First-principles data

We ran HSE06@PBE on a (010)-oriented surface of zinc germanium nitride (ZnGeN2) [P21/c] (15.9 Å film) and found that its computed smallest direct gap is 2.854 eV. When bulk ZnGeN2 (orthorhombic, Pna21) is measured, the band gap is 3.3 eV (direct).
We ran PBE0@PBE on a sheet of r-BN [R3m] (3 layers) and found that its computed smallest direct gap is 6.518 eV. In the lab, BN (hexagonal (layered), P63/mmc) shows a smallest direct gap of 6.42 eV (film, 300 K, photocurrent excitation spectroscopy).
When 2H-tungsten ditelluride [P63/mmc] is calculated with optB88-vdW, the computed smallest direct gap is 0.991 eV.
We ran WC on pyrite-type zinc diselenide and found that its computed smallest direct gap is 0.893 eV.
When the (001) surface of BaGeO3 [P212121] (19.3 Å film) is calculated with PBE0@PBE (remark: doubtful: the k-mesh, or the interpolation on it, may be too coarse), the computed smallest direct gap is 5.955 eV.
When ordered Zr0.25Ti0.75NCl [Cmm2] is calculated with DFT (LDA), the computed smallest direct gap is 0.732 eV.
When rutile hafnium oxide [P42/mnm] is calculated with DFT (PBE), the computed smallest direct gap is 3.982 eV. When HfO2 (phase not stated) is measured, the smallest direct gap is 5.9 eV.
We ran LAK on PbCd4S5 [C2/m] and found that its computed smallest direct gap is 2.295 eV.